compound	symmetry	method	result	expt.
RbGdSe2	R-3m	r²SCAN	atomic volume 31.4 Å³ per atom	volume = 30.84 Å³/atom (153 K, diffraction)
Sc3Hf2Sb3	P6_3/mcm	r2SCAN+rVV10	net magnetization 0.00 μB per atom	-